Within LDA, the (11-20) surface of CoCu2Al4 in #166 (6.9 Å thick film) is found to have a calculated band gap of 0.00 eV.

Within HSE06, the (11-20) surface of PtNi2Si4 in #166 (5.5 Å thick film) (remark: doubtful: it includes the strain energy of another functional's geometry) is found to have a surface energy of 1.65 J/m2.

Within HSEsol, a nitrogen-for-selenium substitution (next to 1 Ta and 2 W) in Ta2NbWSe8 in #25 (1 of 16 replaced) is found to have a density of states within about 0.4 eV of the Fermi level of 0.380 states/eV per atom.

A 2D form of beta-InSe in #194 (1 ML) was studied in rev-vdW-DF2, where its calculated band gap equals 1.49 eV. As measured, InSe (P63/mmc) has a band gap of 1.34 eV (as the energy of the lowest free exciton, at 17 K, by optical absorption, on a single crystal).

Within LDA, ZnNi2Se4 in #141 is found to have a density of states within about 0.4 eV of the Fermi level of 0.623 states/eV per atom.

Within PBEsol, a zirconium-for-titanium substitution in TiAlN in #119 (1 of 10 replaced) is found to have a substitution energy of 0.19 eV.

MnFePd4Al8 in #10 was studied in r²SCAN, where its density of states within about 0.4 eV of the Fermi level equals 0.352 states/eV per atom, its spin polarisation near the Fermi level equals -16.27 %, its largest spin moment on one atom equals 3.431 μB and its energy of mixing from MnPd2Al4 and FePd2Al4 in the R-3m structure equals -8.783 meV/atom.

A neutral strontium vacancy (14-fold site) in Sr5Ga5Bi in #187 (cell size N_atoms = 33) was studied in HSE06, where its density of states within about 0.4 eV of the Fermi level equals 0.220 states/eV per atom.

Within r2SCAN+rVV10, Sn3GeO6 in #146 is found to have a density of 5.451 g/cm³, a mean distance to the nearest neighbour of 2.029 Å, a lattice constant a of 5.275 Å, a lattice constant c of 19.90 Å, a mean distance from Sn to its 3 nearest neighbours of 2.088 Å and a mean distance from Ge to its 3 nearest neighbours of 1.968 Å.

An aluminum-for-germanium substitution (site 2 of 2) in V12SnGe3 in #47 (1 of 6 replaced) was studied in OFR2 (remark: doubtful: it includes the strain energy of another functional's geometry), where its substitution energy equals 0.80 eV.

BaCo2B2 in I4/mmm was studied in r2SCAN+rVV10, where its density of states within about 0.2 eV of the Fermi level equals 0.354 states/eV per atom.

Within HISS, Co3CuAu5In6 in #157 (middle pair) is found to have a density of states within about 0.4 eV of the Fermi level of 0.213 states/eV per atom, a spin polarisation near the Fermi level of -14.22 % and a largest spin moment on one atom of 1.999 μB.